Simulation summary

- Cd3S2Se (P31m): DFT-PBEsol average volume per atom 25.9 Å3/atom
- ordered PbZr0.5Hf0.5O3 (P4/mmm): DFT-PBE average volume per atom 14.4 Å3/atom
- Sr2LuCr3O8 (P4/mmm): PBE+U average volume per atom 12.6 Å3/atom
- ZnS (P63/mmc): DFT-PBE average volume per atom 16.8 Å3/atom; vs expt.: ZnS (4-layer polytype, P63mc): volume = 19.81 Å³/atom (diffraction)
- Mg2TiGeO6 (R3), biaxially strained by +1.5% in the (0001) plane: DFT-PBEsol average volume per atom 10.2 Å3/atom
- InGa3O6 (R3), +1.2% biaxial strain in the (0001) plane: DFT-PBEsol average volume per atom 10.6 Å3/atom
- Ta3VO8 (P2/m), biaxially strained by +2% in the (001) plane: CHGNet 0.3.0 (machine-learned potential) average volume per atom 12.2 Å3/atom
- VTaO4 (Cmmm), biaxially strained by -1% in the (100) plane: PET-OMat-S (machine-learned potential) average volume per atom 11.3 Å3/atom